Computed values

[DFT (r2SCAN)] monoclinic BaSr3CaO5 in Cm, monoclinic: CBM effective mass = 0.54 m₀
[DFT (r2SCAN)] tetragonal InPO4 in I41/amd, tetragonal: bulk modulus B0 = 163 GPa; vs measured: InPO4 (Cmcm): bulk modulus 97 GPa (powder, synchrotron XRD in a diamond anvil cell)
[PET-MAD-S 1.6 (machine-learned potential)] orthorhombic Li2MgCl2Br2 in Cmmm, orthorhombic: formation energy from the elements = -2.0 eV atom⁻¹
[RPA@PBEsol] inverse Heusler Mn2CoSi (remark: doubtful: it includes the strain energy of another functional's geometry): formation energy from the elements = -0.3 eV atom⁻¹